r2SCAN+rVV10 predicts that the (100) surface of SiO2 in I41/amd (7.0 Å film) has an E_vac − E_VBM of 7.46 eV. Experiment gives SiO2 (amorphous) an ionisation energy of 9.4 eV. HSE06@PBE gives the (0001) surface of hexagonal La2O3 in P-3m1 (18.1 Å film) an E_vac − E_VBM of 6.57 eV. GGA-PBEsol predicts that GePdPtSi in Pmn21, #31 has a mass density of 10.86 g/cm^3, an average nearest-neighbor distance of 2.449 Å, a lattice constant a of 3.568 Å, a unit-cell parameter b of 5.701 Å, a lattice constant c of 6.049 Å and a mean nearest-neighbour (NN) distance of palladium for a coordination number of 10 of 2.697 Å. GGA-PBE gives the neutral tellurium vacancy (VTe) (next to 3 Ni) in NiPtTe2 in R3m, #160 (referenced to the elemental phases, 28 atoms per supercell, biaxial ε∥ = +1.5% in (0001)) (remark: doubtful: it includes the strain energy of another functional's geometry) a defect formation energy of 1.45 eV. GGA-PBEsol predicts that the (100) surface of BaScO2I in Cmcm (6.0 Å film) has a computed band gap of 2.22 eV. GGA-PBEsol gives the (11-20) surface of FePtNi in P3m1 (4.0 Å film) an average nearest-neighbor distance of 2.410 Å, a film thickness measured between the outermost atomic centers of 2.652 Å and a closest atom–atom distance of 2.267 Å. GGA-PBE gives HfNiPZr in P21/m, #11 a volume per atom of 16.6 A^3/atom. PBE+rVV10L predicts that a (110)-oriented surface of ordered Ba0.5Sr0.5O in P4/mmm, #123 (8.2 Å slab) has an E_vac − E_VBM of 3.11 eV. HSE06@PBE predicts that a (110)-oriented surface of chalcopyrite AgGaS2 (4.1 Å slab) has a computed band gap of 3.64 eV. In the lab, bulk AgGaS2 (I-42d) shows a band gap of 2.7 eV (77 K, photoluminescence excitation). HSE06@PBE gives AgCl in P63mc, #186 a computed minimum direct band gap of 2.618 eV. Measurements on AgCl (phase not stated) find a smallest direct gap of 5.46 eV (4.2 K, exciton peak plus binding energy, optical absorption). PBEsol+SOC predicts that a (0001)-oriented surface of Lu in P63/mmc, #194 (16.1 Å slab) has an electronic DOS in a window of about ±0.2 eV centered on the Fermi energy of 1.978 states/eV per atom. PBE0@PBE gives a (10-10)-oriented surface of Br3CaCs in P63/mmc, #194 (6.7 Å slab) a computed band gap of 6.63 eV. GGA-PBEsol predicts that the (001) surface of IrO2 in P42/mnm (8.0 Å film) has an electronic DOS in a window of about ±0.2 eV centered on the Fermi energy of 0.876 states/eV per atom. MACE-MPA-0 (machine-learned potential) predicts that a (100)-oriented surface of As2Pd2Sr in I4/mmm, #139 (8.7 Å slab) has a surface energy of 0.72 J m⁻². GGA-PBEsol gives a neutral Mn vacancy in MnS in R-3m (28-atom cell, S-rich) (remark: doubtful) a defect formation energy of -0.52 eV. EAM (force field) predicts that CuAl5 in Cmmm has a compression modulus of 148 GPa.